Benchmark for BeCl2 (I41/acd)

### Volume
| source | value | notes |
|---|---|---|
| r2SCAN meta-GGA | 22.08 Å³/atom | calculated |
| r2SCAN+rVV10 | 20.64 Å³/atom | calculated |
| experiment | 21.09 Å³/atom | diffraction |